DFT results

1. Pt3PdZn4 (space group Pmm2), +1.5% biaxial strain in the (001) plane: DFT (PBEsol) density of states within about 0.2 eV of the Fermi energy 0.233 states/eV per atom, strain energy per atom 3.235 meV per atom, direction-averaged in-plane stress σ$_{ip}$ (positive for tension) 2.286 GPa
2. zinc-blende cadmium sulphide (space group No. 216), +3% isotropic strain within the (001) plane: DFT (PBE) V/N 26.4 Å^3/atom; vs experiment: unstrained CdS (F-43m): volume 24.81 Å³/atom (diffraction)
3. Hf$_2$CSi (space group No. 59), at p = 12 GPa: optB88-vdW density of states within about 0.2 eV of the Fermi energy 0.212 states/eV per atom
4. copper(II) oxide (space group No. 186): DFT (r2SCAN) density of states within about 0.2 eV of the Fermi energy 1.087 states/eV per atom, average v$_F$ 2.367 10⁵ m/s
5. willemite-II Si3N4 (space group I-43d), +3% biaxial strain in the (001) plane: r2SCAN+rVV10 V/N 9.8 Å^3/atom; vs experiment: unstrained Si3N4 (P63/m): volume 10.39 Å³/atom (200 K, diffraction)
6. Al$_6$P$_2$As$_3$Sb (space group No. 8): DFT (r2SCAN) lowest optical-branch frequency at the BZ center (negative for an imaginary mode) 79.52 cm⁻¹
7. In3Al2GaSe4Te2, sheet, +3% uniaxial strain along a shortest lattice vector, other dimensions held: PBE+D4 valence band maximum below the vacuum level 5.70 eV
8. V$_4$CN$_3$ (space group No. 221), uniaxial strain ε = -2.4% along [001]: PET-OMat-S (machine-learned potential) strain energy per atom 9.229 meV per atom, applied uniaxial stress (σ > 0 for tension) -14.33 GPa
9. LiCaPb2 (space group F-43m): DFT (LDA) theoretical energy gap 0.00 eV
10. TaW$_3$Ge$_2$Si$_6$ (space group No. 8): DFT (PBE) (remark: doubtful: it includes the strain energy of another functional's geometry) E$_f$ -0.24 eV atom⁻¹
11. ordered Nb$_{0.75}$Ta$_{0.25}$O$_2$ (space group No. 21): DFT (r2SCAN) longest center-to-vertex distance in the O coordination polyhedron 2.229 Å
12. Rb$_2$CaSnBr$_6$ (space group No. 123): DFT (PBE) V/N 39.2 Å^3/atom
13. 1T-niobium diselenide (space group No. 164): r2SCAN+rVV10 V/N 22.1 Å^3/atom; vs experiment: NbSe2 (P-6m2): volume 22.24 Å³/atom (diffraction)
14. Sc2InBN4 (space group P2/m): DFT (PBEsol) theoretical energy gap 0.30 eV
15. scandium tantalate (space group No. 115): DFT (PBEsol) E$_f$ -3.13 eV atom⁻¹
16. Rb3NaMg4F12 (space group Im-3m), +1.5% biaxial strain in the (111) plane: DFT (PBE) (remark: doubtful) m$_h$* (harmonic average over directions) 2.744 m_e
17. Ba2HfZrAs4 (space group P4mm): MACE-MPA-0 (machine-learned potential) elastic stiffness coefficient c$_{11}$ 36.41 GPa, elastic stiffness coefficient c$_{12}$ 95.21 GPa, elastic stiffness coefficient c$_{13}$ 18.73 GPa, elastic stiffness coefficient c$_{33}$ 67.44 GPa, elastic stiffness coefficient c$_{44}$ 8.89 GPa
18. NbTeSe, ultrathin sheet: DFT (LDA) lattice constant a 3.497 Å, ⟨d$_{NN}$⟩ 2.627 Å, separation of the outermost nuclei along the surface normal 3.464 Å
19. magnesium antimonide (space group No. 164), +1% biaxial strain parallel to (11$\bar{2}$0), zero out-of-plane strain: DFT (LDA) (remark: doubtful: the gap is so narrow that the bands may be crossed or inverted) theoretical minimum direct energy gap 0.904 eV
20. TaGeSi (space group No. 3), at p = 8 GPa: DFT (PBE) density of states within about 0.4 eV of the Fermi energy 0.366 states/eV per atom
21. WIrO$_4$ (space group No. 47): DFT (PBE) longest center-to-vertex distance in the W coordination polyhedron 2.061 Å
22. KCuVN$_2$ (space group No. 115), uniaxial strain ε = +1% along [110]: DFT (PBE) theoretical energy gap 0.00 eV
23. K$_2$CuGaH$_6$ (space group No. 225), at p = 3 GPa: DFT (PBEsol) V/N 10.0 Å^3/atom
24. 2H-tin(IV) sulfide, +1% isotropic strain within the (0001) plane: PBEsol+D3(BJ) theoretical energy gap 0.61 eV; vs experiment: unstrained SnS2 (CdI2 type, berndtite, P-3m1): band gap 2.2 eV